First-principles data

CaMg2NSb (P4/mmm)
functional: HSE06
lattice parameter a: 4.386 Å
c-axis lattice parameter: 4.814 Å
mass per unit volume: 4.024 g cm⁻³
nearest-neighbor distance averaged over all atoms: 2.418 Å

Zn$_2$Cd$_3$MgSe$_6$ (P3m1, No. 156)
functional: r2SCAN
calculated E$_g$^dir: 1.366 eV

RhW$_2$ (Fd-3m, No. 227), constrained to the Cr$_2$Rh lattice
functional: PBEsol
remark: without LO-TO splitting
highest phonon wavenumber at q = 0 (without LO–TO splitting): 453 1/cm

Pb$_2$HfBaO$_6$ (P4mm, No. 99)
functional: PBEsol0
calculated E$_g$^dir: 3.701 eV

tetragonal perovskite strontium hafnate, (110) biaxial strain, ε$_∥$ = +1.5%, ε$_⊥$ = 0
functional: LDA
calculated E$_g$^dir: 3.890 eV
observed: SrHfO3 (Pnma): band gap = 6.1 eV (film, spectroscopic ellipsometry)

ScZn2SbS5O (P1)
functional: PBEsol
remark: doubtful
average ε$_∞$: 11.93
static refractive index n(0) averaged over directions: 3.453

SnW (P6/mmm, No. 191)
functional: r2SCAN
ρ$_{ph}$(300 K) in the ab plane: 33.39 μΩ-cm
300 K lattice-scattering resistivity along c: 13.10 μΩ-cm
EPC constant λ: 0.489
electronic mean free path at T = 300 K: 6.207 nm

In2GaAlO6 (P-6m2), at 5 GPa
functional: PBEsol
calculated E$_g$^dir: 2.308 eV

LiYPtPb (F-43m), on the lattice of LiYPtSn
functional: HSE06
calculated E$_g$^dir: 1.140 eV

CdSnAsSb (R3m), +4.5% uniaxial strain along [0001]
functional: PET-OMat-S (machine-learned potential)
volume per atom: 34.0 Å^3/atom

Ga$_2$NAs (P-4m2, No. 115)
functional: PET-OMat-S (machine-learned potential)
remark: without LO-TO splitting
highest phonon wavenumber at q = 0 (without LO–TO splitting): 482 1/cm

wurtzite boron phosphide, uniaxially strained by -2.4% along [0001]
functional: GFN1-xTB (tight binding)
volume per atom: 11.8 Å^3/atom
observed: unstrained BP (F-43m): volume = 11.68 Å³/atom (diffraction)

NiPdCu8In2 (Immm)
functional: HSE06
volume per atom: 13.7 Å^3/atom

Pb$_4$GeSn$_3$ (Cmm2, No. 35), +3.6% strain along the [001] axis, no transverse cell relaxation
functional: PBEsol
DOS within ~0.2 eV of E$_F$: 0.227 states/eV per atom
elastic strain energy: 7.099 meV/atom
uniaxial stress (tension positive): 1.620 GPa

Mn$_2$YSiP (I4mm, No. 107)
functional: MACE-MPA-0 (machine-learned potential)
single-crystal elastic constant C44: 80.62 GPa
ν (Hill average): 0.245
longitudinal sound velocity v$_l$ (polycrystalline): 6.233 km/s
isotropic aggregate V$_S$: 3.620 km/s
Debye temperature Θ$_D$ from the average sound velocity: 485.5 K

CuHfSc$_4$ (P4/mmm, No. 123), constrained to the Sc$_4$HfAg lattice
functional: WC
calculated electronic band gap: 0.00 eV